First-principles data

Compound, Symmetry, System, Functional, Remark, Result, expt.
monoclinic Ga5As3Te3, Pc, -, r²SCAN+rVV10, -, ΔEf -0.40 eV per atom, -
tetragonal HfFe4P2, P42/mnm, -, DFT-r2SCAN, -, highest magnetic moment on any atom 2.42 μ_B; saturation magnetisation μ_0M_s 1.21 T; spin polarization ratio at the Fermi energy (absolute value) 44 %; E(lowest non-FM order) − E(FM) 40 meV per magnetic atom, -
rhombohedral RbYO2, R-3m, -, DFT-r2SCAN, -, density ρ 5.02 g/cc; ΔE vs. competing phases -115 meV per atom; E_coh per atom 5.59 eV per atom, -
orthorhombic Cs2ZnBr4, Pnma, -, DFT-HSE06, -, calculated band gap 5.16 eV, -
NiAs-type MgTe, P63/mmc, (21-30) surface, r²SCAN+rVV10, -, surface energy σ 0.60 J/m^2, -
triclinic Ti7SnO16, P1, -, r²SCANh, -, ΔEf -3.16 eV per atom, -
orthorhombic Cu2NiTeO6, I212121, -, r²SCAN+U, -, bulk modulus B0 166 GPa, -
Mn2Co3Si, P-3m1, -, the RPA on formation and cohesion (on r²SCAN's orbitals), -, RPA cohesive energy 3.92 eV per atom, -
rhombohedral CdAlSbTe, R3m, -, "the study of doping limits (r²SCAN+rVV10, against HSE06's band edges)", -, n-type doping limit below the CBM 0.39 eV; p-type pinning level E_pin − E_VBM 0.30 eV, -
Cu2MgIn2S5, C222, -, DFT-r2SCAN, -, modulus of rigidity (G) 26 GPa; Young's modulus E 68 GPa, -
monoclinic SmSbO4, P21/c, -, DFT-HSE06, 4f levels left out, calculated band gap 4.20 eV, -
K2Ni12As7, P-6, -, DFT-r2SCAN, -, bulk modulus B0 123 GPa, -
triclinic Zn15PdO12S4, P1, -, DFT-r2SCAN, -, density ρ 5.38 g/cc; ΔE vs. competing phases 143 meV per atom; E_coh per atom 3.53 eV per atom, -
tetragonal Sr4CuFe3O12, P4/mmm, -, r²SCAN+U, -, density ρ 5.66 g/cc; ΔE vs. competing phases 41 meV per atom; D(EF) 0.28 per eV per atom, -
orthorhombic La5Cu6 (010) surface, Cmmm, -, the study of adsorption in HSE06+D4 (starting from r²SCAN's structures), on one of two sides that nearly tie, ΔE_H* (HSE06+D4) -0.74 eV, -
orthorhombic Gd2W3O12, Pbcn, -, DFT-r2SCAN, -, bulk modulus B0 34 GPa, -
Li2ZnF4, C2/m, -, DFT-r2SCAN, -, self-trapped hole (STH) level above Ev 3.59 eV; stabilisation energy of the self-trapped hole relative to the delocalised hole 1.62 eV; energy barrier for small-polaron hopping of holes 0.555 eV, -
orthorhombic Pt3Si, Pnma, -, DFT-PBEsol, -, volume 14.6 Å^3/atom, -
Ba4CaSnSi8B4O28, Fmm2, -, PBE0, -, ΔEf -2.90 eV per atom, -
monoclinic CdGa4Sb4Se, Cm, -, r²SCAN+rVV10, -, volume 28.4 Å^3/atom, -
tetragonal GaAlSb2 (112) surface, P-4m2, -, RPBE, -, E_ads(O) from RPBE -0.07 eV; RPBE-calculated adsorption energy E_ads for CO -0.43 eV; RPBE adsorption energy of O relative to that of CO 0.36 eV, -
WNi4, I4/m, "(121) surface, no spin", DFT-r2SCAN, -, vacuum work function 5.12 eV, -
monoclinic Y15WO18(O2)7, Cm, -, DFT-r2SCAN, the magnetic order is undecided, highest magnetic moment on any atom 0.33 μ_B; saturation magnetisation μ_0M_s 0.02 T; E(lowest non-FM order) − E(FM) 0.0 meV per magnetic atom, -
cubic BAs, F-43m, -, DFT-r2SCAN, no self-trapped carrier was found, stabilisation energy of the self-trapped hole relative to the delocalised hole 0.00 eV, -
Ni2V4O9, Cc, -, r²SCAN+U, the magnetic order is undecided, highest magnetic moment on any atom 1.65 μ_B; saturation magnetisation μ_0M_s 0.16 T; E(lowest non-FM order) − E(FM) -22 meV per magnetic atom, -
Ni2PdP, Cmcm, "(112) surface, no spin", DFT-r2SCAN, -, vacuum work function 4.93 eV, -
monoclinic ScMoO4, P2/c, -, DFT-r2SCAN, -, density ρ 5.04 g/cc; ΔE vs. competing phases 54 meV per atom; E_coh per atom 6.31 eV per atom, -
rhombohedral BiSb3Te6, R-3m, -, DFT-HSE06, -, calculated minimum vertical gap between the valence and conduction bands 0.52 eV; calculated band-gap energy (incl. SOC) 0.10 eV, "BiSb3Te6 (alloy, R-3m): band gap = 0.17 eV (FTIR absorption edge)"
Cs2TcI4Cl2, I4/mmm, -, DFT-HSE06, -, calculated minimum vertical gap between the valence and conduction bands 1.95 eV; calculated band-gap energy (incl. SOC) 1.78 eV, -
tetragonal BaAu2O4, I41/a, -, r²SCAN+U, -, ΔEf -1.30 eV per atom, -
tetragonal Li4OI2, I4/mmm, -, "the RPA on parting layers (on PBEsol's orbitals, with r²SCAN+D4's spacing and relaxation)", -, RPA exfoliation energy 11.9 meV Å⁻², -
monoclinic Ga2(SO4)(TeO3)(OH)2, P21/m, -, r²SCAN+D4, -, ΔEf -1.57 eV per atom, -